First-principles data

Al2SeS (P-6m2, No. 187), (0001) plane strained biaxially by +1.5% / MACE-MPA-0+D3(BJ) (machine-learned potential) / atomic volume 23.3 Å3/atom
2H-SiGe, uniaxial strain ∥ [11-20]: +2.4% / GFN1-xTB (tight binding) / E_strain 4.262 meV per atom / uniaxial tensile stress (negative in compression) 2.416 GPa
HfCrN2 (P-6m2, No. 187), constrained to the HfTiN2 lattice / LDA (remark: doubtful) / avg. Fermi velocity v_F 2.896 10⁵ m/s
tin monoxide (Pmn2_1, No. 31) / r2SCAN+rVV10 / bulk elastic modulus 22 GPa; vs expt.: SnO (P4/nmm): bulk modulus 35 GPa (powder, energy-dispersive X-ray diffraction under pressure)
YMnCo (Imma, No. 74), (001) plane strained biaxially by -1% / PBEsol / lattice constant a 5.015 Å / b lattice parameter 5.146 Å / c-axis length 6.999 Å / density 7.456 g cm⁻³ / mean nearest-neighbour distance 2.642 Å / minimum first-shell distance around Co 2.508 Å
MgZr2O5 (Cmcm, No. 63) / r2SCAN / electron band mass 1.55 m₀
CsCl-type cobalt monosilicide (Pm-3m, No. 221), (111) plane strained biaxially by +1.2% / PBE / atomic volume 10.9 Å3/atom
PbSiCSn (Cm, No. 8), external pressure of 1 GPa / PBEsol (remark: doubtful: the cells may differ in a second way, such as a distortion that only some of them made, so their differences needn't come from the stated change) / lattice constant a 26.68 Å / c-axis length 5.720 Å / density 7.581 g cm⁻³ / volumetric change -3.150 %
baddeleyite-type hafnium oxide, (001) plane strained biaxially by +2.4% / PET-MAD-S 1.6 (machine-learned potential) / atomic volume 11.9 Å3/atom; vs expt.: unstrained HfO2 (P21/c): volume 11.53 Å³/atom (diffraction)
InSbSe3 (R3m, No. 160), external pressure of 8 GPa / LDA / atomic volume 21.6 Å3/atom
Mn6IrPt (P-6m2, No. 187), (0001) plane strained biaxially by +1.5% / PBE / N(E_F) 0.808 states/eV per atom / E_strain 8.904 meV per atom / mean in-plane stress (negative in compression) 7.751 GPa
calcium sulfate (F-43m, No. 216) / SCAN / atomic volume 25.3 Å3/atom; vs expt.: CaSO4 (Cmcm): volume 12.73 Å³/atom (diffraction)
GeSnO4 (C2) / LDA / calculated energy gap 2.37 eV
GaAlAsSb (R3m), +2% biaxial strain in the (10-10) plane, other dimensions held / PBE / E_strain 8.419 meV per atom / mean in-plane stress (negative in compression) 2.400 GPa
InAl3N4 (P3m1, No. 156) / r2SCAN+D3(BJ)-ATM (remark: without LO-TO splitting) / highest-frequency Γ mode without LO–TO splitting 840 1/cm
CdTiO2Se (P4/mmm, No. 123) / MACE-MPA-0 (machine-learned potential) (remark: without LO-TO splitting) / highest-frequency Γ mode without LO–TO splitting 404 1/cm
In2SbBi (P4mm), +2.25% uniaxial strain along [100], other dimensions held / PBE+D3(BJ) / density of states N(E) averaged over approximately E_F ± 0.2 eV 0.288 states/eV per atom / avg. Fermi velocity v_F 6.306 10⁵ m/s / E_strain 2.812 meV per atom / uniaxial tensile stress (negative in compression) 1.620 GPa
In3GaN3As (Pm) / r2SCAN / lattice constant a 6.101 Å / b lattice parameter 3.573 Å / c-axis length 6.304 Å / density 6.419 g cm⁻³ / mean nearest-neighbour distance 2.149 Å / angle between the a and c axes of the conventional cell 90.29 deg
lanthanum silver oxysulfide (P3m1, No. 156), (0001) plane strained biaxially by -0.8% / PET-OMat-S (machine-learned potential) / atomic volume 22.0 Å3/atom; vs expt.: unstrained LaAgOS (P4/nmm): volume 18.74 Å³/atom (diffraction)
Ga6Se5S, 2D sheet / LDA / calculated minimum direct band gap 2.021 eV
CdTeMoO6, 2D sheet / HSE06@PBE / calculated energy gap 4.60 eV
WTi3Si4 (Pm, No. 6), uniaxial strain ∥ [100]: +0.5% / PET-OMat-S (machine-learned potential) / atomic volume 14.7 Å3/atom
CoNiSi4 (P4/mmm, No. 123), uniaxial strain ∥ [001]: +2% / GFN1-xTB (tight binding) / atomic volume 14.2 Å3/atom
PtRh2Ni3Al6 (Pmm2, No. 25) / SevenNet-0 (machine-learned potential) (remark: doubtful: it relaxed to a cell whose proportions differ from the given one's by over 8%) / softest optical mode frequency at q = 0 (negative if unstable) 72.05 1/cm